PBEsol gives TaO in P4/nmm a cell volume per atom of 11.3 Å³ per atom. In experiments on TaO (Fm-3m), the volume is 10.50 Å³/atom (diffraction).

PBEsol gives Zr2GaSb3 in P-4m2 (strained +2.4% in shear between [100] and [001]) a lowest optical phonon frequency at Γ (imaginary shown as negative) of 86.25 cm-1.

PBEsol predicts that Al4NP2As in Pmm2 (-0.5% [001] uniaxial strain) has an elastic strain energy of 0.100 meV per atom and a uniaxial stress (tension positive) of -0.343 GPa.

LDA gives ordered Ba2AsBr0.5I0.5 in R-3m a computed minimum direct energy gap of 1.272 eV.

optB88-vdW predicts that BaPdGe3 in I4mm has a cell volume per atom of 23.3 Å³ per atom.

r2SCAN predicts that YCoC in P4_2/mmc has a cell volume per atom of 15.2 Å³ per atom.

WC predicts that Y2ZrScP2 in Immm has a cell volume per atom of 20.3 Å³ per atom.

optB88-vdW predicts that BaPtAu4 in Cmmm (at 1 GPa) has a density of states within about 0.2 eV of the Fermi energy of 0.298 states/eV per atom.

WC gives SrCaAu2Ga2 in P-3m1 a density of states within about 0.2 eV of the Fermi energy of 0.559 states/eV per atom.

PBE0 gives In4Ga3P3As4 in R3m (uniaxial ε_[0001] = +3%, ε⊥ = 0) a computed minimum direct energy gap of 1.031 eV, an elastic strain energy of 9.439 meV per atom and a uniaxial stress (tension positive) of 3.976 GPa.

SG4 predicts that Cu3Au-type Pt3In has a lowest optical phonon frequency at Γ (imaginary shown as negative) of 106.8 cm-1.

PET-OMat-S (machine-learned potential) gives ScInAl2N4 in C2/m a cell volume per atom of 10.3 Å³ per atom.

r2SCAN predicts that antifluorite K2O in Fm-3m has a lowest optical phonon frequency at Γ (imaginary shown as negative) of 156.1 cm-1.

rVV10 gives ScYIr4 in F-43m a density of states within about 0.2 eV of the Fermi energy of 0.752 states/eV per atom.

PBEsol predicts that Zr6Ga2P in P-62m has a stiffness matrix element C33 of 196.2 GPa, a stiffness matrix element C44 of 68.83 GPa, a Poisson's ratio (Hill) of 0.281, a polycrystalline longitudinal sound velocity of 5.596 km s⁻¹, a polycrystalline shear wave velocity of 3.088 km s⁻¹ and a Debye temperature from elastic constants of 381.2 K.

HLE17 predicts that CsCl-type FeV (remark: doubtful) has a density of states within about 0.2 eV of the Fermi energy of 1.118 states/eV per atom, a mean Fermi velocity ⟨vF⟩ of 3.841 10⁵ m/s, a spin polarization near the Fermi level of 45.43 % and a highest spin magnetic moment among all atomic sites of 2.537 μB. Experiment gives it an ordered moment of 0.9 μB (for Fe, ordered alloy, sublattice average, slight atomic disorder, neutron diffraction).

r2SCAN gives HfPt5 in Cmmm a ρ of 20.12 g/cm³, an average nearest-neighbor distance of 2.782 Å, a cell parameter a of 3.951 Å, a b-axis length of 12.03 Å, a unit-cell parameter c of 4.007 Å and an avg. NN distance at the Pt site (12 neighbors) of 2.824 Å.

MS0 gives BaTiV2O8 in P-3m1 a computed minimum direct energy gap of 2.846 eV.

HSE06+BSE gives Ba2ScAgO4 in P4/mmm an EB of the lowest-lying direct exciton of 0.647 eV and an index of refraction n at a wavelength of 589 nm accounting for electron-hole attraction of 2.312.

r2SCAN predicts that GaB2NSb2 in P3m1 has a density of states within about 0.2 eV of the Fermi energy of 0.078 states/eV per atom, an isotropic shear modulus μ (Hill approximation) of 71.80 GPa, an E_Hill of 175.2 GPa, a stiffness matrix element C11 of 210.8 GPa, a stiffness matrix element C12 of 59.61 GPa and a stiffness matrix element C13 of 36.23 GPa.

r2SCAN gives KInS in Pnma a lowest optical phonon frequency at Γ (imaginary shown as negative) of -122.9 cm-1.

PET-MAD-S 1.6 (machine-learned potential) gives Mg2LaHgP3 in P6_3/mmc a ΔHf of -0.88 eV per atom.

PBEsol predicts that Nb6C3N in R3 has a cell volume per atom of 12.6 Å³ per atom.

HSE06 gives Rb2LuGaBr6 in R-3 a cell volume per atom of 37.4 Å³ per atom.

PET-OMat-S+D3(BJ) (machine-learned potential) predicts that AuAlS2 in P2/c (+2.25% [001] uniaxial strain) (remark: without LO-TO splitting) has a top zone-centre optical mode of 435 cm-1.

DD-r²SCANH gives ordered Mg0.5Hg0.5Se in I-42d (+2% [001] uniaxial strain) a computed bandgap of 1.99 eV.

LDA predicts that MgO in Fm-3m (+0.5% uniaxial strain along [111]) has a cell volume per atom of 9.2 Å³ per atom. Experiment gives unstrained MgO (Fm-3m) a volume of 9.35 Å³/atom (300 K, diffraction).

WC predicts that Ca2Cl3F in Pmn2_1 has an orientationally averaged effective hole mass (harmonic average) of 2.748 m0.

PET-OMat-S (machine-learned potential) gives L12 Ni3Sn (remark: without LO-TO splitting) a top zone-centre optical mode of 251 cm-1.

PBEsol gives rhombohedral perovskite KNbO3 (strained +3% in shear between [11-20] and [1-100]) (remark: doubtful: two programs disagree under PBEsol) a static k value of 57.6. As measured, unstrained KNbO3 (Amm2) has a static permittivity of 1000 (single crystal, component paired with r42).

mBEEF gives NaLuAs2O7 in C2 a ΔHf of -2.23 eV per atom.

mBJ gives Sc2CS in R3m (+2% biaxial strain in the (0001) plane) a computed bandgap of 0.69 eV.